{"compound": "GeSi7C2", "space_group": "Imm2, orthorhombic", "system": "[010]–[001] shear strain: +1.5%", "method": "r2SCAN+SOC", "electronic DOS in a window of about ±0.2 eV centered on the Fermi energy [states/eV per atom]": 0.051}
{"compound": "ZrTaSnS6", "space_group": "Cm, monoclinic", "method": "OFR2", "electronic DOS in a window of about ±0.2 eV centered on the Fermi energy [states/eV per atom]": 0.261}
{"compound": "B1 cadmium oxide", "system": "biaxially strained by +1.6% in the (001) plane", "method": "WC", "electronic DOS in a window of about ±0.2 eV centered on the Fermi energy [states/eV per atom]": 0.201, "mean carrier speed at the Fermi energy [10⁵ m/s]": 2.276}
{"compound": "SrO4 (strontium superoxide)", "space_group": "P2/m, monoclinic", "method": "r2SCAN-L", "electronic DOS in a window of about ±0.2 eV centered on the Fermi energy [states/eV per atom]": 1.261}
{"compound": "B2Al2AsSb3", "space_group": "Fmm2, orthorhombic", "method": "BEEF-vdW", "electronic DOS in a window of about ±0.2 eV centered on the Fermi energy [states/eV per atom]": 0.022}
{"compound": "D019 WIr3", "space_group": "P63/mmc, hexagonal", "method": "MS2", "electronic DOS in a window of about ±0.2 eV centered on the Fermi energy [states/eV per atom]": 0.527}
{"compound": "Hf2Si (dihafnium silicide)", "space_group": "I4/mcm, tetragonal", "system": "uniaxial strain ε = -3% along [100]", "method": "DFT (r2SCAN)", "electronic DOS in a window of about ±0.2 eV centered on the Fermi energy [states/eV per atom]": 0.370, "strain energy per atom [meV atom⁻¹]": 13.00, "uniaxial stress (tension positive) [GPa]": -7.426}
{"compound": "FeCo2Ge", "space_group": "P4/mmm, tetragonal", "system": "+1.6% biaxial strain parallel to (001), zero out-of-plane strain", "method": "DFT (r2SCAN)", "electronic DOS in a window of about ±0.2 eV centered on the Fermi energy [states/eV per atom]": 0.251, "mean carrier speed at the Fermi energy [10⁵ m/s]": 6.005, "spin polarization P close to the Fermi level [%]": 28.51, "maximum local spin moment [μB]": 3.068}
{"compound": "Mn3Sn", "space_group": "P63/mmc, hexagonal", "method": "DFT-PBEsol", "electronic DOS in a window of about ±0.2 eV centered on the Fermi energy [states/eV per atom]": 1.042, "spin polarization P close to the Fermi level [%]": 23.21, "maximum local spin moment [μB]": 1.660, "lab value": "ordered moment 3 μB (for Mn, by neutron diffraction)"}
{"compound": "AuPd2Sn2", "space_group": "Pmma, orthorhombic", "method": "TM", "electronic DOS in a window of about ±0.2 eV centered on the Fermi energy [states/eV per atom]": 0.385}
{"compound": "Ta3W3Ti2", "space_group": "Immm, orthorhombic", "system": "under 12 GPa pressure", "method": "hybrid DFT (HSE06)", "electronic DOS in a window of about ±0.2 eV centered on the Fermi energy [states/eV per atom]": 0.663}
{"compound": "La3Pt3InGaSn", "space_group": "Pm, monoclinic", "system": "biaxially strained by -1.5% in the (100) plane", "method": "r2SCAN+SOC", "electronic DOS in a window of about ±0.2 eV centered on the Fermi energy [states/eV per atom]": 0.558}
{"compound": "CaOsFeP2", "space_group": "I-4m2", "method": "vdW-DF2", "remark": "doubtful: it relaxed to a cell whose proportions differ from the given one's by over 8%", "electronic DOS in a window of about ±0.2 eV centered on the Fermi energy [states/eV per atom]": 0.528}
{"compound": "ZrMoCN", "space_group": "P3m1, trigonal", "method": "DFT (r2SCAN)", "electronic DOS in a window of about ±0.2 eV centered on the Fermi energy [states/eV per atom]": 0.386}
{"compound": "beta-Sn", "space_group": "I41/amd", "method": "DFT (r2SCAN)", "electronic DOS in a window of about ±0.2 eV centered on the Fermi energy [states/eV per atom]": 0.443, "mean carrier speed at the Fermi energy [10⁵ m/s]": 13.25}
{"compound": "β-zirconium monosilicide", "system": "+2.25% [100] uniaxial strain, lateral dimensions fixed", "method": "DFT-PBEsol", "electronic DOS in a window of about ±0.2 eV centered on the Fermi energy [states/eV per atom]": 0.276, "mean carrier speed at the Fermi energy [10⁵ m/s]": 4.627, "strain energy per atom [meV atom⁻¹]": 6.158, "uniaxial stress (tension positive) [GPa]": 5.041}